| crystal | space group | case | functional | result | experimental value |
|---|---|---|---|---|---|
| Sr6ZrSe8 | Fm-3m | - | r2SCAN | calculated energy gap 2.28 eV | - |
| 2H-gallium monosulfide | - | under uniaxial strain of +1% in the [11-20] direction | optB88-vdW | atomic volume 22.3 Å3/atom | unstrained GaS (P63/mmc): volume = 21.57 Å³/atom (diffraction) |
| Na2SnSTe2 | P3m1 | on the lattice of Ag2SnSTe2 | r2SCAN | nearest-neighbor distance averaged over all atoms 2.841 Å; average Na-site bond length (6 nearest neighbors) 2.943 Å | - |
| Ba2Zn3 | P-3m1 | - | PBEsol | Poisson's ratio (Hill) 0.290 | - |
| MgRu2Ge2 | I4/mmm | - | PBEsol | atomic volume 16.8 Å3/atom | - |
| zinc-blende cadmium(II) selenide | - | - | HSE06 | calculated energy gap 1.51 eV | band gap = 1.7 eV (sphalerite, 300 K, direct) |
| Sc2GaAlN4 | I-4 | - | r2SCAN | E_f -1.45 eV atom⁻¹ | - |
| MgZnS2 | P3m1 | under uniaxial strain of +2% in the [1-100] direction | vdW-DF-cx | atomic volume 21.8 Å3/atom | - |